NaLiSe2 in P3m1, P3m1 order with 25% unlike pairs by DFT-PBEsol → energy measured from that of the P3m1 ordering with an unlike-pair fraction of 50% 1.152 meV per atom
Ba3Al2TiO8 (barium aluminum titanium oxide) in Cm, under biaxial strain of +0.5% in the (001) plane by DFT-PBEsol → strain energy Es 0.278 meV per atom, direction-averaged in-plane stress σip (positive for tension) 0.733 GPa
CN2Ta2Ti in Cm by SevenNet-l3i5 (machine-learned potential) → Hill shear modulus 104.0 GPa, Young's modulus (Voigt–Reuss–Hill average) 270.9 GPa
GeHfO8SiZr in Imm2 by DFT-PBEsol → mh* (harmonic average over directions) 1.616 mₑ
Co3NiSi4 (cobalt nickel silicide) in R3, under biaxial strain of -1.5% in the (0001) plane by WC → density of electronic states g(E) within roughly 0.2 eV on either side of the Fermi level 0.399 states/eV per atom, strain energy Es 6.785 meV per atom, direction-averaged in-plane stress σip (positive for tension) -6.945 GPa
Th3Si2 (thorium silicide) in P4/mbm, under biaxial strain of +2% in the (100) plane by SevenNet-l3i5 (machine-learned potential) (remark: without LO-TO splitting) → maximum zone-center phonon frequency (no LO-TO splitting) 294 1/cm
NbMnB (niobium manganese boride) in Fmmm by DFT-PBE → total magnetic moment per atom 0.31 Bohr magnetons per atom
ZrCr2N3 (zirconium chromium nitride) in I4/mmm by DFT-PBE (remark: not the ground state) → density of electronic states g(E) within roughly 0.2 eV on either side of the Fermi level 0.262 states/eV per atom, spin polarisation of the electronic states near the Fermi level 9.74 %, largest local magnetic moment (spin contribution) 2.910 μB
Ta2PSbS2 in Cm, +1.5% shear strain between [010] and [100] by DFT-PBE → mean NN distance 2.514 Å, shortest Sb nearest-neighbour distance 2.593 Å, longest center-to-vertex distance in the Sb coordination polyhedron 3.336 Å
intermetallic RhCo in R-3m by DFT (LDA) (remark: doubtful: it includes the strain energy of another functional's geometry) → relative energy E_rel (reference: P-6m2 structure) 20.11 meV per atom
HfZrCl8 in P2, -0.75% biaxial strain in the (001) plane by GLLB-SC (remark: doubtful) → mh* (harmonic average over directions) 1.925 mₑ
Cd2HgTe3 (cadmium mercury telluride) in I-4m2 by PET-OMat-S (machine-learned potential) → Hill shear modulus 12.83 GPa, Young's modulus (Voigt–Reuss–Hill average) 34.09 GPa, c11 54.44 GPa, c12 17.09 GPa, c13 28.39 GPa, c33 42.77 GPa
LaAl2B (lanthanum aluminum boride) in P6222, [11-20] axis strained uniaxially by -2% by DFT-PBE → density of electronic states g(E) within roughly 0.4 eV on either side of the Fermi level 0.483 states/eV per atom, strain energy Es 2.348 meV per atom, uniaxial stress (tension positive) -1.778 GPa
magnesium oxide in P4/mmm by rev-vdW-DF2 → highest zone-center phonon frequency of the computed cell 649.9 1/cm
Fe3GaO6 (iron gallium oxide) in R3 by PET-OMat-S (machine-learned potential) → average volume per atom 10.5 Å3/atom
Ga2In6Se5Te3 in Pm, under biaxial strain of -1% in the (001) plane by PBE+D3(BJ) → strain energy Es 1.387 meV per atom, direction-averaged in-plane stress σip (positive for tension) -0.724 GPa
intermetallic Ti2Ga in P63/mmc, [11-20] axis strained uniaxially by +1% by DFT-PBE → average lateral strain -0.275 %
Ti2Co2NiSi4 in P3m1 by DFT-PBE → calculated E_gap 0.00 eV
NaLiSe in F-43m, -2.25% biaxial strain in the (001) plane, other dimensions held by DFT (LDA) → CBM effective mass 0.25 mₑ
Ag2GaAlS4 (silver gallium aluminum sulfide) in I-4, under biaxial strain of +0.8% in the (001) plane by DFT-PBEsol → softest optical mode frequency at q = 0 (negative if unstable) 35.06 1/cm
B2 TiZn, under biaxial strain of -0.8% in the (001) plane by DFT-PBEsol → average volume per atom 14.8 Å3/atom
MgGePBi in R3m, at 2 GPa by revPBE → average volume per atom 26.2 Å3/atom
ordered InP0.25As0.75 in R3m by PET-OMAD-S (machine-learned potential) → softest optical mode frequency at q = 0 (negative if unstable) 35.47 1/cm
TiAlRu2 in P4/mmm by DFT-PBEsol → formation energy from the elements -0.73 eV per atom
AsSbSTe2 in R3m, at 1 GPa by r2SCAN+rVV10 → average volume per atom 26.9 Å3/atom
Al2As2GaP in P3m1, [0001] axis strained by +1.5%, remaining dimensions unchanged by DFT-PBE → mh* (harmonic average over directions) 0.173 mₑ, strain energy Es 2.168 meV per atom, uniaxial stress (tension positive) 2.092 GPa
Al2AsP2Sc in P-6m2 by PBE+D3(BJ) → calculated E_gap 0.24 eV
CRe2ScSi in Cmcm by PET-OMat-S (machine-learned potential) → softest optical mode frequency at q = 0 (negative if unstable) 74.47 1/cm
SiGe in Imm2, -0.5% biaxial strain in the (001) plane by DFT-PBEsol → average volume per atom 22.3 Å3/atom
BiPbGeTaO6 in F-43m by LAK (remark: doubtful: the gap is so narrow that the bands may be crossed or inverted) → calculated minimum vertical band gap 0.251 eV
rutile tin dioxide in P42/mnm, under biaxial strain of +2% in the (001) plane by DFT-PBEsol → average volume per atom 12.9 Å3/atom; vs measured: unstrained SnO2 (P42/mnm): volume 11.97 Å³/atom (diffraction)
NaYZr2O6 in Amm2 by PBE0@PBE → calculated minimum vertical band gap 6.150 eV